Calculated properties

Measurements on MgZn2O3 (alloy, P63mc) find a band gap of 3.99 eV (film, optical transmission). With HSE06, we obtain for MgZn2O3 [P3m1] (at p = 20 GPa) a calculated direct gap Eg,dir of 3.271 eV.
Calculations on MgLaAuGe2 [I-4m2] with LDA yield a N(E) within ~0.2 eV of EF of 0.520 states/eV per atom.
Calculations on Hf2PtH2 [I4/mmm] with r2SCAN+SOC yield a calculated Eg of 0.0 eV.
Calculations on Hg2Cd2SeTe3 [Fmm2] with optPBE-vdW yield a formation energy from the elements of -0.3 eV/atom.
Calculations on MgYScPd2 [I-4m2] with PBEsol yield a formation energy from the elements of -0.6 eV/atom.
With PET-OMat-S (machine-learned potential), we obtain for Pd2Te2SeS [Pm] a lowest zone-center optical phonon frequency (negative if imaginary) of 65.09 cm^-1.
With MACE-MPA-0 (machine-learned potential), we obtain for LaAlSeS [Pm] a volume of 24 Å³/atom.
With r2SCAN+D3(BJ)-ATM, we obtain for CsNa2ScP2O8 [P-3m1] (remark: doubtful) an orientationally averaged effective hole mass (harmonic average) of 2.285 m_e.
With GW (G0W0 from PBE), we obtain for CsTiO6I [P312] a calculated direct gap Eg,dir of 4.191 eV.
Calculations on Be2Mg2Se3Te [R3m] with rSCAN yield a volume of 23 Å³/atom.
Calculations on Cd3Te2Cl2 [I213] (constrained to the Hg3Te2Cl2 lattice) with PBEsol yield a lowest zone-center optical phonon frequency (negative if imaginary) of 22.54 cm^-1, an average ε∞ of 6.480, a long-wavelength index of refraction (isotropic average) of 2.546 and an extraordinary minus ordinary refractive index of 0.000.
Calculations on Mg2Zn3O5 [I-4m2] with rigid-ion Morse (force field) yield a lowest zone-center optical phonon frequency (negative if imaginary) of 98.52 cm^-1.
Calculations on Nb2PtAu [P4/mmm] with PBEsol yield a C44 of 145.5 GPa, an unscreened plasma energy averaged over polarisation directions of 6.049 eV, an intraband plasma frequency ωp (E ∥ ab) of 6.445 eV, a free-carrier plasma energy in the c direction of 5.167 eV, an orientation-averaged ρλ product of 8.527 10⁻¹⁶ Ω m² and a ρ0λ within the basal plane of 7.469 10⁻¹⁶ Ω m².
With SevenNet-l3i5 (machine-learned potential), we obtain for Mg2ZrZn6 [P6/mmm] (remark: without LO-TO splitting) a highest Γ-point phonon frequency of 199 cm^-1.
Calculations on Ta2Zr3VN6 [P-6m2] with r²SCAN yield a phonon contribution to the basal-plane electrical resistivity at room temperature of 75.91 uOhm cm, a phonon-limited electrical resistivity ρc at room temperature of 118.4 uOhm cm, an electron-phonon coupling constant λ of 0.584 and an electron mean free path at room temperature of 2.742 nm.
With PET-OMat-S (machine-learned potential), we obtain for Na5PS [P4/mmm] a C44 of 33.86 GPa, a Poisson's ratio νH in the Hill approximation of 0.136, a longitudinal sound speed in the polycrystalline material of 5.709 km/s, a shear sound speed (polycrystalline) of 3.705 km/s and a Debye temperature from elastic constants of 429.3 K.